First-principles data

Calculations on the (11-20) surface of PbSnSSe (R3m) (8.4 Å film) with HSE06 yield a calculated bandgap of 1.43 eV.
In experiments on CuBS2 (I-42d), the optical gap is 3.61 eV (at an unstated temperature, by diffuse reflectance, on a powder). Calculations on the (110) surface of CuBS2 (I-42d) (5.3 Å film) with PBE yield a calculated bandgap of 1.17 eV.
Calculations on a film, in (110) orientation, of AlLiF4 (approximately 9 Å thick) with HSE06@PBE yield a calculated bandgap of 8.91 eV.
In the lab, bulk MgGeO3 (Pbca) shows an optical gap of 5.68 eV (polycrystal, 295 K, diffuse reflectance). Calculations on the (0001) surface plane of MgGeO3 ilmenite (thickness t = 18.6 Å) with PBEsol yield a calculated bandgap of 3.59 eV.
Calculations on the (101) surface plane of PtGe4 (P4/nbm, no. 125) (thickness t = 3.8 Å) with PBE yield a calculated bandgap of 0.00 eV.
Calculations on a two-dimensional (2D) nanosheet of TaS2 with HSE06 yield a calculated bandgap of 0.00 eV.
With r2SCAN, we obtain for the (100) surface of MgZn4S5 (Imm2) (3.8 Å film) a calculated bandgap of 3.50 eV.
Calculations on paradamite (HZn2AsO5) with HSE06@PBE yield a calculated bandgap of 4.48 eV.
With PBEsol, we obtain for the (11-20) surface of CrN (P-6m2) (5.3 Å film) (remark: doubtful) a calculated bandgap of 0.00 eV.
With HSE06@PBE, we obtain for InSb3Se2Te4 (Cm) a calculated bandgap of 0.41 eV.
With PBEsol, we obtain for the (11-20) surface plane of AuInSb2 (P3m1, no. 156) (thickness t = 4.3 Å) a calculated bandgap of 0.00 eV.
Calculations on a two-dimensional (2D) nanosheet of ordered InSe0.5S0.5 (R3m, no. 160) (layer number N = 1) with TPSS yield a calculated bandgap of 1.92 eV.